{"compound": "CdCN2", "space_group": "I-4m2", "method": "PET-OMat-S (machine-learned potential)", "volume [Å³ per atom]": 17, "experiment": "CdCN2 (R-3m): volume 13.10 Å³/atom (diffraction)"}
{"compound": "Na2SnGeI6", "space_group": "R3", "method": "LDA", "hole mass (harmonic mean over directions) [m_e]": 0.207}
{"compound": "B7N5P2", "space_group": "I-4m2", "system": "pressurized to 20 GPa", "method": "HSE06", "calculated smallest direct gap [eV]": 1.909}
{"compound": "Ti2Nb2C3", "space_group": "I4/mmm", "method": "PET-OMat-S (machine-learned potential)", "bulk modulus [GPa]": 212}
{"compound": "Y2TeSeH2", "space_group": "P-6m2", "method": "PET-OMat-S (machine-learned potential)", "shear modulus (Hill average) [GPa]": 56.48, "Young's modulus (Hill average) [GPa]": 135.9, "elastic constant C11 [GPa]": 143.5, "elastic constant C12 [GPa]": 40.02, "elastic constant C13 [GPa]": 40.12, "elastic constant C33 [GPa]": 158.9}
{"compound": "ordered Mg0.25Hg0.25Zn0.5Te", "space_group": "P3m1", "method": "r²SCAN", "mean electron effective mass [electron masses]": 0.10}
{"compound": "ordered Cd0.75Zn0.25Te", "space_group": "R3m", "method": "LDA", "mean electron effective mass [electron masses]": 0.05}
{"compound": "In4As2NP", "space_group": "Cm", "method": "r²SCAN", "shortest distance from In to its first shell of neighbours [Å]": 2.228, "longest distance from In to its first shell of neighbours [Å]": 2.568}
{"compound": "Y2N", "space_group": "R-3m", "method": "HSE06+D3(BJ)", "formation energy [eV per atom]": -1.2}
{"compound": "ordered ZrTe0.75S0.25", "space_group": "Pm", "method": "MACE-MPA-0 (machine-learned potential)", "volume [Å³ per atom]": 23}
{"compound": "nickel selenide (NiSe)", "space_group": "Fm-3m", "method": "SCAN+rVV10", "density of states within about 0.4 eV of the Fermi level [states/eV per atom]": 0.682}
{"compound": "2H-silver", "system": "(11-20) biaxial strain, ε = +1%", "method": "LDA", "density of states within about 0.2 eV of the Fermi level [states/eV per atom]": 0.272, "mean Fermi velocity [10⁵ m/s]": 13.75, "energy relative to the unstrained cell [meV/atom]": 1.913, "mean in-plane stress, positive in tension [GPa]": 2.096}
{"compound": "ordered SnMoS0.5Se3.5", "space_group": "P3m1", "method": "HSE06", "density of states within about 0.4 eV of the Fermi level [states/eV per atom]": 0.124}
{"compound": "HfPd6Zn", "space_group": "P4/mmm", "system": "(001) biaxial strain, ε = +1.5%", "method": "SevenNet-0 (machine-learned potential)", "energy relative to the unstrained cell [meV/atom]": 2.849, "mean in-plane stress, positive in tension [GPa]": 1.868}
{"compound": "Ag3SO4F", "space_group": "P-43m", "system": "pressurized to 16 GPa", "method": "r²SCAN", "remark": "without LO-TO splitting", "highest zone-center phonon frequency [cm⁻¹]": 1133}
{"compound": "Cs2PbCl2At2", "space_group": "I4/mmm", "method": "rSCAN", "calculated band gap [eV]": 2.7}
{"compound": "yttrium fluorosulfide (YSF)", "space_group": "Pnma", "method": "HSE06+BSE", "binding energy of the lowest direct exciton [eV]": 0.672, "energy of the lowest bright exciton [eV]": 3.721, "refractive index at 589 nm with excitons": 2.331}
{"compound": "ordered Sc0.75In0.125Al0.125N", "space_group": "R3m", "method": "r²SCAN", "formation energy [eV per atom]": -1.8}
{"compound": "BeCd2O3", "space_group": "Imm2", "system": "at the lattice parameters of BeMg2O3", "method": "r²SCAN", "remark": "without LO-TO splitting", "highest zone-center phonon frequency [cm⁻¹]": 1049}
{"compound": "half-Heusler TiIrAs", "system": "pressurized to 2 GPa", "method": "r²SCAN", "calculated band gap [eV]": 1.2}
{"compound": "BaGa2Al4", "space_group": "Cmmm", "method": "r²SCAN", "density of states within about 0.2 eV of the Fermi level [states/eV per atom]": 0.279}
{"compound": "orthorhombic calcium chloride", "space_group": "Pnnm", "method": "LDA", "calculated band gap [eV]": 5.2, "experiment": "band gap 10.5 eV (single crystal, XPS and quantum yield)"}
{"compound": "KNa2Au3SbAs", "space_group": "R3m", "method": "SG4", "bulk modulus [GPa]": 32}
{"compound": "NiSnF6", "space_group": "R-3", "method": "HSEsol", "lowest optical phonon at the zone centre (negative if imaginary) [cm⁻¹]": 112.6}
{"compound": "Sr3V2O8", "space_group": "R-3m", "system": "-1.5% biaxial strain in the (10-10) plane", "method": "PET-MAD-S 1.6 (machine-learned potential)", "volume [Å³ per atom]": 14, "experiment": "unstrained Sr3V2O8 (R-3m): volume 14.10 Å³/atom (diffraction)"}
{"compound": "antiperovskite Sc3InN", "space_group": "Pm-3m", "method": "PBEsol", "formation energy [eV per atom]": -1.2}
{"compound": "AgSbSe", "space_group": "Pnma", "method": "PBEsol", "formation energy [eV per atom]": 0.0}
{"compound": "AgSc2AsSe2", "space_group": "I-4m2", "system": "under uniaxial strain of +1% in the [100] direction", "method": "PBEsol", "remark": "without LO-TO splitting", "highest zone-center phonon frequency [cm⁻¹]": 270}
{"compound": "orthorhombic nickel germanide", "system": "under uniaxial strain of -3% in the [010] direction", "method": "SevenNet-0 (machine-learned potential)", "energy relative to the unstrained cell [meV/atom]": 1.464, "uniaxial stress, positive in tension [GPa]": -1.073}
{"compound": "Mo8NbW", "space_group": "P-1", "system": "at the lattice parameters of Mo8CrW", "method": "r²SCAN", "mean distance to the nearest neighbour [Å]": 2.692, "mean distance from the Nb site to its 8 nearest neighbours [Å]": 2.719}
{"compound": "HfRh2Fe", "space_group": "P4/mmm", "method": "HSE12", "remark": "not the ground state; doubtful: the cell isn't fully relaxed; without LO-TO splitting", "highest zone-center phonon frequency [cm⁻¹]": 234}
{"compound": "Cu2Al", "space_group": "Cmmm", "method": "r²SCAN", "volume [Å³ per atom]": 12}